First-principles data

With HSE06, we obtain for In3Al4P4Bi3 (R3m, rhombohedral) a formation energy of -0.21 eV/atom. With MS-PBEl, we obtain for CaGa2B2O7 (R32) (remark: doubtful: it includes the strain energy of another functional's geometry) a formation energy of -2.31 eV/atom. Calculations on VTaCSe2 (P3m1, trigonal) (ε_biax = +0.75% in the (11-20) plane) with rVV10 (remark: without LO-TO splitting) yield a highest zone-center phonon of 558 cm-1. Calculations on MgSiAs2 (Pna2_1, orthorhombic) with optB88-vdW yield a calculated band gap of 1.42 eV. When MgSiAs2 (I-42d) is measured, the band gap is 1.83 eV.